DFT results

## indium aluminum nitride InAl2N3 (space group No. 36), +1.5% uniaxial strain parallel to [001]
r²SCAN results
remark: doubtful
reciprocal of the direction-averaged inverse hole effective mass: 0.746 mₑ

## aluminium nitride (AlN)
PET-MAD-S 1.6+D3(BJ) (machine-learned potential) results
V/N: 10 A^3/atom
observed: volume 10.43 Å³/atom (diffraction)